DFT results

Calculations on Cu2CoVF7 [Imma, No. 74] with PBE+U yield a mean atomic volume of 13 Å³/atom. Calculations on InGaAl2N4 [P3m1, No. 156] with SevenNet-0 (machine-learned potential) yield a mean atomic volume of 12 Å³/atom. Calculations on wurtzite CdSe [P63mc, No. 186] with PBE+SOC yield a C44 of 12.68 GPa, a Poisson's ratio (Voigt–Reuss–Hill average) of 0.352, a longitudinal acoustic velocity (polycrystalline average) of 3.466 km s⁻¹, a vt (polycrystal) of 1.657 km s⁻¹ and a Debye temperature from elastic constants of 179.1 K. Experimentally, it has a C44 of 13.17 GPa (single crystal, 298 K), a Poisson's ratio of 0.38 (polycrystal, 295 K, from pulse-echo speeds of sound), a longitudinal speed of sound of 3.68 km/s (polycrystal, 295 K, ultrasonic pulse-echo), a transverse speed of sound of 1.54 km/s (300 K) and a Debye temperature of 181 K. With PBEsol, we obtain for Li2O [Fm-3m] (-1.6% biaxial strain in the (111) plane) a mean atomic volume of 8 Å³/atom. When unstrained Li2O (Fm-3m) is measured, the volume is 8.23 Å³/atom (diffraction). With PBE, we obtain for Mg4PdO6 [R-3c, No. 167] a lowest zone-centre optic mode frequency (negative when imaginary) of -105.4 1/cm, a mean high-frequency relative permittivity of 5.410 and a directionally averaged long-wavelength refractive index of 2.326. Calculations on WC-type MoN [P-6m2] with PBE yield a density of states at the Fermi level of 0.550 states/eV per atom and a mean Fermi velocity ⟨vF⟩ of 6.286 10⁵ m/s. With revPBE, we obtain for ordered Sn0.5Ge0.5 [Imm2, No. 44] (+1.2% uniaxial strain along [010]) a calculated energy gap of 0.0 eV. Calculations on delafossite AuAlO2 [R-3m, No. 166] with r2SCAN (remark: doubtful) yield a hole eff. mass (directional harmonic avg.) of 0.470 m0. With PBE, we obtain for Tl [P63/mmc, No. 194] (+1% biaxial strain in the (0001) plane, other dimensions held) (remark: doubtful: the k-mesh, or the interpolation on it, may be too coarse) a lowest zone-centre optic mode frequency (negative when imaginary) of 30.32 1/cm. Calculations on TiSi3O8 [Cmmm, No. 65] (-1.6% biaxial strain in the (100) plane) with PBEsol yield a mean atomic volume of 8 Å³/atom. Calculations on SnGe4STe4 [R3m] with r2SCAN+rVV10 (remark: doubtful) yield a hole eff. mass (directional harmonic avg.) of 0.101 m0. Calculations on SnS2 [P42/mnm, No. 136] with LDA yield a mean atomic volume of 23 Å³/atom.